With AM05, we obtain for hexagonal NNi3 a mean density of states in a window of roughly ±0.4 eV centred on EF of 0.720 states/eV per atom. Calculations on a (010)-oriented SiW2 surface [Fddd] (slab thickness = 6.3 Å) with DFT (r2SCAN) yield an electron work function of 4.29 eV. With PET-OMat-S (machine-learned potential), we obtain for a neutral Al-on-Pt antisite (10-fold site) in Al6CaPt4 [P-6m2] (66-atom simulation cell, with respect to the elemental phases) a ΔEf of 2.02 eV. With DFT (LDA), we obtain for the (110) surface of KNa2P [Fm-3m] (10.1 Å film) a calculated Eg^dir of 0.177 eV. Calculations on a Re-on-Mn substitution in Au2MgMn [P4/mmm] (1/8 substitution) with DFT (r2SCAN) (remark: doubtful) yield a mean density of states in a window of roughly ±0.4 eV centred on EF of 0.386 states/eV per atom, a spin polarization near EF of -12.70 %, a total magnetic moment per cell of 29.23 Bohr magnetons and a maximum local spin moment of 4.341 Bohr magnetons. Calculations on Pd4W [I4/m] with PET-OMat-S (machine-learned potential) yield a formation energy per atom of -0.13 eV atom⁻¹. Calculations on neutral C in an interstitial position in Au3Ba2Si [Pmm2] (24-atom simulation cell, with respect to the elemental phases) with MS-PBEl (remark: doubtful: it includes the strain energy of another functional's geometry) yield a ΔEf of 0.47 eV. With DFT-PBEsol, we obtain for Ru2PdNiGe4 [Pm] a mean density of states in a window of roughly ±0.4 eV centred on EF of 0.398 states/eV per atom. With DFT-PBEsol, we obtain for the (010) surface of Hg2Zn3S2Te3 [Imm2] (8.5 Å film) an IP of 4.79 eV. With DFT (r2SCAN), we obtain for rock-salt OSr [Fm-3m] a calculated maximum bandgap in the neighbourhood of the Fermi energy of 3.834 eV and a calculated E_LUMO − E_HOMO of 3.834 eV. In the lab, OSr (Fm-3m) shows a band gap of 5.7 eV. With DFT (r2SCAN), we obtain for Cr3Os2S8W3 [P1] an average distance d_avg from Cr to the 5 nearest atoms of 2.346 Å. Calculations on Ag4Co4CuRu3 [Cm] with MACE-MPA-0 (machine-learned potential) yield a max. Γ phonon freq. (computed cell) of 240.8 1/cm. Calculations on a (11-20)-oriented CsLaTe2 surface [R3m] (slab thickness = 7.0 Å) with hybrid DFT (HSE06) yield an electron affinity χ of 2.39 eV. Calculations on a (311)-oriented L12 AgPt3 surface [Pm-3m] (slab thickness = 4.8 Å) with hybrid DFT (HSE06) yield an electron work function of 5.50 eV. With DFT (r2SCAN), we obtain for a neutral Pb vacancy in PbOsO3 [I41/amd] (40-atom cell) a mean density of states in a window of roughly ±0.4 eV centred on EF of 0.551 states/eV per atom. With DFT-PBEsol, we obtain for the (010) surface of Tl4InI5 [Immm] (3.4 Å film) an electron affinity χ of 2.66 eV. Calculations on Cd3Li2MgSc2Te8 [C2] with DFT (LDA) yield an electron effective mass of 0.49 m_e. With DFT-PBEsol, we obtain for the (100) surface of FeNi4Al [C2/m] (7.6 Å film) a surface energy γ of 2.63 J/m2. Calculations on neutral Cu in an interstitial position in O4VZr [P2/c] (24-atom supercell) with N12 yield a total magnetic moment per cell of 5 Bohr magnetons and a maximum local spin moment of 1.416 Bohr magnetons. With DFT-PBEsol, we obtain for CoIrO6Sr3 [R-3c] a mean density of states in a window of roughly ±0.4 eV centred on EF of 0.479 states/eV per atom, a spin polarization near EF of -53.37 % and a maximum local spin moment of 2.623 Bohr magnetons. As measured, CoIrO6Sr3 (R-3c) has an ordered moment of 3.6 μB (for Co, 4 K, neutron powder diffraction). With SCAN, we obtain for GaI5Na4 [C2/m] a calculated Eg^dir of 3.648 eV. Calculations on Cd2Cs2PbSe4 [C2/m] with PET-OMAD-S+D3(BJ) (machine-learned potential) yield a Debye characteristic temperature from elastic data of 172.7 K. With r²SCAN+rVV10, we obtain for a neutral Mg vacancy (next to 12 Mg) in Mg14SbSi [P-6m2] (32-atom simulation cell, with respect to the elemental phases) (remark: doubtful: it includes the strain energy of another functional's geometry) a ΔEf of 1.07 eV. With DFT-PBEsol, we obtain for an In-on-Cd substitution in CdSe2Sn [P4/mmm] (1/8 substitution) a ΔE_sub of -0.05 eV.